Computed values

We ran r²SCANh on PbRuO3 (P21/m) (at 2 GPa) and found that its theoretical bandgap energy is 1.02 eV.

When tetragonal HfPdHg2 (P4/mmm) is calculated with PET-OMat-S (machine-learned potential), the atomic volume is 19.9 Å^3/atom.

We ran HSE06 hybrid DFT on FePdS2 (P-6m2) (at 16 GPa) (remark: doubtful) and found that its DOS spin polarization near EF is 47.33 % and its maximum site-projected spin moment is 2.787 Bohr magnetons.

We ran HSE12 on monoclinic MgZr2N (C2/m) and found that its theoretical bandgap energy is 0.00 eV.

When monoclinic K4LiCuAsP (Cm) is calculated with HSE06 hybrid DFT, the density is 2.428 g/cc, the average nearest-neighbor distance is 2.835 Å, the a is 7.786 Å, the b lattice parameter is 9.992 Å, the unit-cell edge length c is 5.854 Å and the cell angle beta (conventional cell) is 91.94 °.

In experiments on Ga3AlN4 (alloy, P63mc), the band gap is 3.95 eV (film, 106 nm, 300 K, spectroscopic ellipsometry). When Ga3AlN4 (P3m1) (-0.8% uniaxial strain along [0001]) is calculated with HSE06@PBE, the theoretical lowest direct bandgap is 3.652 eV.

We ran DFT (PBEsol) on MnGa2BiO8 (Cmmm) and found that its atomic volume is 10.6 Å^3/atom.

When monoclinic Ag2Sb2MnTe6 (C2/m) is calculated with r2SCAN meta-GGA, the mean distance between the Te site and its first-shell neighbors is 2.963 Å.

We ran DFT (PBEsol) on MnPtS2 (R-3m) (spins alternating (11-20) planes) and found that its atomic volume is 15.0 Å^3/atom.

We ran optB88-vdW on hexagonal Hg3PdGa2Al3 (P-62m) (remark: doubtful) and found that its electronic DOS in a window of about ±0.2 eV centered on the Fermi energy is 0.437 states/eV per atom.

We ran DFT-LDA on hexagonal Mg2NiAl (P63/mmc) and found that its electronic DOS in a window of about ±0.2 eV centered on the Fermi energy is 0.343 states/eV per atom.

We ran r²SCAN+rVV10 on rhombohedral Pb2SiC (R3m) (at 1.5 GPa) and found that its theoretical bandgap energy is 0.00 eV.

When tetragonal TiNbAs (P4/nmm) (on the lattice of TiNbSb) is calculated with optB88-vdW, the electronic DOS in a window of about ±0.2 eV centered on the Fermi energy is 0.721 states/eV per atom.

We ran HSE06 hybrid DFT on monoclinic FePd4Mn4 (C2/m) (remark: not the ground state) and found that its electronic DOS in a window of about ±0.2 eV centered on the Fermi energy is 0.326 states/eV per atom, its DOS spin polarization near EF is -27.24 % and its maximum site-projected spin moment is 4.283 Bohr magnetons.

When Cs2PdCdBr6 (I4/mmm) is calculated with PET-MAD-S 1.6 (machine-learned potential), the Hill-averaged shear modulus GH is 9.14 GPa, the isotropic Young's modulus in the Voigt–Reuss–Hill (VRH) scheme is 22.98 GPa, the second-order elastic constant C11 is 34.25 GPa, the second-order elastic constant C12 is 15.55 GPa, the second-order elastic constant C13 is 5.72 GPa and the second-order elastic constant C33 is 24.69 GPa.

We ran DFT-LDA on orthorhombic Ag2GeS3 (Cmc21) and found that its orientationally averaged effective hole mass (harmonic average) is 0.884 mₑ.

Measurements on unstrained CdSiO3 (P21/c) find a band gap of 5.1 eV (powder, 10 K, synchrotron UV-VUV luminescence excitation edge). When parawollastonite-type CdSiO3 (+2% uniaxial strain along [010], other dimensions held) is calculated with r2SCAN meta-GGA, the theoretical lowest direct bandgap is 3.270 eV.

We ran GW (G0W0 from r²SCAN) on triclinic Y4Bi2Se9 (P-1) and found that its theoretical lowest direct bandgap is 2.715 eV.

When Cd6HgS7 (R3m) is calculated with HSE06 hybrid DFT, the theoretical lowest direct bandgap is 1.598 eV.

When hexagonal La2Te2HF (P-6m2) is calculated with DFT (PBEsol), the bulk modulus is 71 GPa.

We ran MACE-MPA-0 (machine-learned potential) on tetragonal CrCo4 (I4/m) (remark: without LO-TO splitting) and found that its maximum zone-center phonon frequency (no LO-TO splitting) is 216 cm-1.

When pyrite-type SiN2 (-2.4% uniaxial strain along [001]) is calculated with HSE12, the theoretical lowest direct bandgap is 7.843 eV.

When Ti4ZrSe10 (P-3m1) is calculated with rev-vdW-DF2, the atomic volume is 22.1 Å^3/atom.

We ran r²SCAN+rVV10 on trigonal VMo2Se6 (P-31m) and found that its density is 6.469 g/cc, its average nearest-neighbor distance is 2.493 Å, its a is 5.753 Å, its unit-cell edge length c is 6.419 Å and its mean Mo-site bond distance (CN = 6) is 2.537 Å.

When CuBS2 (I-42d) (-0.8% biaxial strain in the (100) plane) is calculated with PET-OMAD-S (machine-learned potential), the atomic volume is 13.6 Å^3/atom.

We ran r2SCAN meta-GGA on monoclinic Ca3CoC4 (C2/m) and found that its electronic DOS in a window of about ±0.2 eV centered on the Fermi energy is 0.303 states/eV per atom, its Hill-averaged shear modulus GH is 33.31 GPa, its isotropic Young's modulus in the Voigt–Reuss–Hill (VRH) scheme is 86.84 GPa, its Hill-averaged Poisson ratio is 0.304, its longitudinal wave velocity of the polycrystalline aggregate is 6.184 km/s and its vt (polycrystal) is 3.284 km/s.

We ran PBEsol+D3(BJ) on tetragonal RbMg4Bi3 (P4/mmm) and found that its orientationally averaged effective hole mass (harmonic average) is 0.455 mₑ.

We ran HSE06 hybrid DFT on monoclinic Cu5BiO5 (C2/m) and found that its theoretical bandgap energy is 0.00 eV.

We ran PET-OMat-S (machine-learned potential) on hexagonal BaInP (P63/mmc) and found that its min. optical phonon freq. at Γ (imag. as negative) is -92.25 cm-1.

We ran DFT (PBEsol) on LaY2ScP4 (Imma) (-0.75% biaxial strain in the (001) plane) and found that its atomic volume is 22.1 Å^3/atom.

We ran PET-OMAD-S (machine-learned potential) on Cs2AgGeBr5Cl (I4mm) and found that its bulk modulus is 29 GPa.

We ran HSE06 hybrid DFT on cubic ScPtAgAl (F-43m) and found that its second-order elastic constant C44 is 37.96 GPa, its Hill-averaged Poisson ratio is 0.393, its longitudinal wave velocity of the polycrystalline aggregate is 4.342 km/s, its vt (polycrystal) is 1.823 km/s and its elastic-constant Debye temperature TD is 239.8 K.